Computed values

With MACE-MPA-0 (machine-learned potential), we obtain for Pd2Co5 (space group C2/m) (+3% biaxial strain in the (100) plane) an energy relative to the unstrained cell of 19.74 meV/atom and a mean in-plane stress, positive in tension of 7.866 GPa.

With MS2, we obtain for Sn2Ge3Si3 (space group Pm) (+2.4% biaxial strain in the (001) plane) a calculated band gap of 0.00 eV.

Calculations on Cu5NiHo (space group Pnma) with DFT-PBE yield a formation energy of -0.17 eV/atom.

Calculations on Ga6GdNa (space group P4/mmm) (-4.5% biaxial strain in the (110) plane) with DFT-PBE yield a density of states within about 0.2 eV of the Fermi level of 0.452 states/eV per atom, a spin polarisation near the Fermi level of -7.07 %, a largest spin moment on one atom of 6.794 μB, an energy relative to the unstrained cell of 24.87 meV/atom and a mean in-plane stress, positive in tension of -4.771 GPa.

With PBE+D3(BJ), we obtain for ReVSTe3 (space group P3m1) (at 4 GPa) a calculated band gap of 0.00 eV.

With DFT-PBE, we obtain for AgYAs2 (space group P4/nmm) a density of states within about 0.2 eV of the Fermi level of 0.286 states/eV per atom.

Calculations on TiNiBiO5 (space group P-1) with PBE+U yield a largest spin moment on one atom of 1.370 μB.

With rev-vdW-DF2, we obtain for Zn3SSe2 (space group Immm) a formation energy of -0.50 eV/atom.

Calculations on ZrHf3O8 (space group P-4m2) (at 12 GPa) with mBJ yield a calculated band gap of 5.55 eV.

Experimentally, unstrained WNiSr2O6 (I4/m) has a volume of 12.22 Å³/atom (diffraction). Calculations on cubic double perovskite WNiSr2O6 (-1.6% biaxial strain in the (111) plane) with DFT-PBEsol yield a volume of 11.8 Å³/atom.

Calculations on CsCl-type CoSi with DFT (r2SCAN) yield a density of states within about 0.2 eV of the Fermi level of 0.344 states/eV per atom, a mean Fermi velocity of 3.397 10⁵ m/s, a spin polarisation near the Fermi level of -46.35 %, a shear modulus (Hill average) of 86.24 GPa, a Young's modulus (Hill average) of 228.7 GPa and an elastic constant C11 of 312.0 GPa.

Calculations on Zr2TiKO6 (space group Amm2) with DFT-PBEsol yield a density of states within about 0.2 eV of the Fermi level of 0.454 states/eV per atom, a spin polarisation near the Fermi level of 99.98 % and a largest spin moment on one atom of 0.852 μB.

With PBE0, we obtain for FeNaF3 (space group Cmcm) (spins alternating (010) planes) a calculated band gap of 4.34 eV.

Calculations on ZnCd5Te6 (space group P31m) with DFT-PBEsol yield a volume of 32.8 Å³/atom.

Calculations on TiZrSr2O6 (space group Fm-3m) with LAK yield a volume of 13.3 Å³/atom.

In experiments on Si (Fd-3m), the Poisson's ratio is 0.23 (substrate), the microindentation hardness is 11.27 GPa, the longitudinal speed of sound is 8600 m/s, the transverse speed of sound is 5.34 km/s and the Debye temperature is 645 K (compiled low-temperature limit). With GFN1-xTB (tight binding), we obtain for diamond cubic Si (space group Fd-3m) a Poisson's ratio (Hill average) of 0.265, a Vickers hardness (empirical estimate) of 7.072 GPa, a longitudinal speed of sound in a polycrystal of 8.309 km/s, a transverse speed of sound in a polycrystal of 4.698 km/s and an elastic Debye temperature of 555.4 K.

Calculations on Co4TiSiO8 (space group P1) with PBE+U yield a formation energy of -2.17 eV/atom.

With PET-MAD-S 1.6 (machine-learned potential), we obtain for NiPdSi2 (space group Pmc21) a volume of 13.3 Å³/atom.

Calculations on Hg2SSe (space group R-3m) with DFT-PBE yield a bulk modulus of 60 GPa.

Calculations on h-BN (-2% biaxial strain in the (0001) plane) with rev-vdW-DF2 yield an energy relative to the unstrained cell of 25.61 meV/atom and a mean in-plane stress, positive in tension of -23.76 GPa.

Calculations on WZrC2 (space group R-3m) with RPBE (remark: doubtful: it includes the strain energy of another functional's geometry) yield a formation energy of -0.48 eV/atom.

With hybrid DFT (HSE06), we obtain for Li8SiO6 (space group P63cm) a calculated band gap of 6.73 eV.

Calculations on MnSr2F6 (space group Cmce) with PBE+U yield a volume of 14.6 Å³/atom.

With DFT-PBE, we obtain for Sn2Mn3V3 (space group Pm) (remark: doubtful) a net magnetic moment of 0.58 μB/atom.

Calculations on Al5Cu3Ru2 (space group P4/mmm) with SevenNet-l3i5 (machine-learned potential) yield a formation energy of -0.47 eV/atom.

Calculations on CdMn5S (space group P4/mmm) (on the lattice of Mn5CdSe) with DFT (LDA) yield a net magnetic moment of 0.00 μB/atom.

When Mg2Ca (P63/mmc) is measured, the formation enthalpy is -0.139 eV/atom (Laves phase, 298 K, Sn solution calorimetry). Calculations on hexagonal Laves phase Mg2Ca with PBE+D3(BJ) yield a formation energy of -0.16 eV/atom.

With DFT-PBE, we obtain for ZrHfBa2O6 (space group P4/mmm) (remark: doubtful: it includes the strain energy of another functional's geometry) a formation energy of -3.29 eV/atom.

Calculations on CoCu (space group Pmm2) (-1.5% biaxial strain in the (001) plane) with DFT-PBEsol yield a lattice constant a of 2.436 Å, a lattice constant b of 3.498 Å, a lattice constant c of 7.577 Å, a density of 9.450 g/cm³, a mean distance to the nearest neighbour of 2.432 Å and a shortest distance from Cu to its first shell of neighbours of 2.436 Å.

With DFT-PBE, we obtain for BaSiN2 (space group Cmce) (+2% uniaxial strain along [010]) a longest distance from N to its first shell of neighbours of 1.797 Å and a mean transverse strain of -0.395 %.

Calculations on Ni3Sb (space group Pmmn) (-2% uniaxial strain along [001]) with DFT-PBE yield a longest distance from Ni to its first shell of neighbours of 2.704 Å and a mean transverse strain of 0.755 %.

Calculations on Zn2Cd2MgS5 (space group R3m) (at 2 GPa) with mBJ yield a mean electron effective mass of 0.29 m_e.